compound  symmetry  case  functional  remark  result  experimental value
Pd2InTe  P-6m2  -  HSE06  -  incompressibility 107 GPa  -
Hf3NbO8  P-4m2  (001) plane strained biaxially by -2.25%  r2SCAN  -  volume 10.5 Å3/atom  -
Mg2CuAlSe4  I-42m  -  PBEsol  -  θ_D from elastic constants 258.2 K  -
VMn3Se6  R-3  (0001) plane strained biaxially by -1.6%  SevenNet-0 (machine-learned potential)  -  volume 20.4 Å3/atom  -
Cs4Au2PBi  Amm2  -  PET-OMat-S+D3(BJ) (machine-learned potential)  -  volume 38.8 Å3/atom  -
In2CoNi9  P4/mmm  -  MACE-MPA-0 (machine-learned potential)  -  Voigt–Reuss–Hill shear modulus 76.99 GPa; isotropic Young's modulus in the Voigt–Reuss–Hill (VRH) scheme 200.3 GPa; C11 242.2 GPa; C12 129.4 GPa; C13 137.3 GPa; C33 218.1 GPa  -
Ba3ZnSe4  R-3c  -  r2SCAN  -  median of the optical transition energies 5.930 eV  -
TaCu2Al5  I4/mmm  -  r2SCAN+rVV10  -  volume 14.3 Å3/atom  -
C4H5N3O5  P-1  (001) plane strained biaxially by -3.6%  r2SCAN+D4  -  theoretical electronic band gap 2.88 eV  -
BaCaCdAs2  Cmc2_1  -  PET-MAD-S 1.6 (machine-learned potential)  -  incompressibility 43 GPa  -
CrPt4Au3  I4/mmm  -  TM  -  density of states within about 0.2 eV of the Fermi energy 0.662 states/eV per atom; spin polarisation in the vicinity of the Fermi level 18.95 %; highest spin moment of any atom 2.902 μ_B  -
BaSrAu2Sn  Cm  -  PBEsol  -  enthalpy of formation -0.73 eV atom⁻¹  -
Li4HgP2  R-3m  -  MACE-MPA-0 (machine-learned potential)  -  incompressibility 36 GPa  -
AuCu2Al  P2_1/m  -  r2SCAN  -  volume 13.8 Å3/atom  -
BaSeI  Immm  -  PBEsol  -  softest optical mode frequency at q = 0 (negative if unstable) 37.00 cm⁻¹  -
TlBiCl6  R-3m  -  GW (G0W0@HSE06)  -  theoretical min. direct gap 3.389 eV  -
WRh3  P6_3/mmc  -  PET-MAD-S 1.6 (machine-learned potential)  -  Voigt–Reuss–Hill shear modulus 124.8 GPa; isotropic Young's modulus in the Voigt–Reuss–Hill (VRH) scheme 320.2 GPa; C11 407.6 GPa; C12 144.0 GPa; C13 159.6 GPa; C33 476.5 GPa  -
BaMn2Sn2  I4/mmm  -  vdW-DF2  -  density of states within about 0.2 eV of the Fermi energy 0.368 states/eV per atom; highest spin moment of any atom 3.791 μ_B  -
Y2O  P-3m1  on the lattice of Sc2O  HSE06  -  density of states within about 0.2 eV of the Fermi energy 0.452 states/eV per atom; avg. Fermi velocity v_F 3.337 10⁵ m/s  -
Cd3Zn3Se5Te  P3m1  (0001) in-plane biaxial strain of +1.6%, no out-of-plane cell relaxation  PBEsol  doubtful: two programs disagree under PBEsol  harmonic mean of the directional hole effective masses 0.200 m₀  -
Cu8Sn3  C2/m  -  SevenNet-0 (machine-learned potential)  -  enthalpy of formation 0.02 eV atom⁻¹  -
VFe5  Cmmm  -  PBEsol  doubtful  enthalpy of formation -0.10 eV atom⁻¹  -
Pd2B  Pnnm  -  r2SCAN  -  density of states within about 0.2 eV of the Fermi energy 0.263 states/eV per atom  -
Ta2O5  C2/m  -  evGW@r2SCAN  -  theoretical min. direct gap 6.202 eV  Ta2O5 (Amm2): band gap = 4.0 eV (powder, diffuse reflectance)
Sc6AsP4Bi  C2/m  on the lattice of Y6AsP4Bi  r2SCAN  -  mean nearest-neighbour (NN) spacing 2.791 Å; ⟨d_NN⟩ (Sc site, 6-fold coordination) 2.911 Å  -
La2Fe2CoPtB4  C222  -  r2SCAN  -  longest B bond length in the first coordination shell 2.115 Å  -
LaWN3  C2/m  -  PBEsol  -  theoretical electronic band gap 0.00 eV  LaWN3 (R3c): band gap = 1.2 eV (powder)
ordered In0.5Ga0.5P0.25Sb0.75  P-4m2  -  PET-OMat-S (machine-learned potential)  without LO-TO splitting  highest Γ-point phonon frequency 276 cm⁻¹  -
LiZrPt2  P4/mmm  -  MACE-MPA-0 (machine-learned potential)  -  C44 46.13 GPa; Poisson's ratio ν_H in the Hill approximation 0.363; v_L (polycrystal) 4.090 km/s; transverse elastic wave velocity in the polycrystal 1.899 km/s; θ_D from elastic constants 250.1 K  -
Ti3Ru2Ir  I4/mmm  (001) plane strained biaxially by +1.2%  PBEsol+DMFT  -  max. long-lived d moment (PM state) 0.132 μ_B; max. instantaneous d moment 1.566 μ_B; QP mass enhancement 1.142  -
TaNbVO6  Cm  120° spin-spiral state  HSE06  -  magnetic moment per atom 0.00 μB/atom  -
monoclinic ZrO2  -  uniaxial [001] strain of -4.5%, laterally clamped  r2SCAN  -  effective mass of electrons 1.62 m₀  -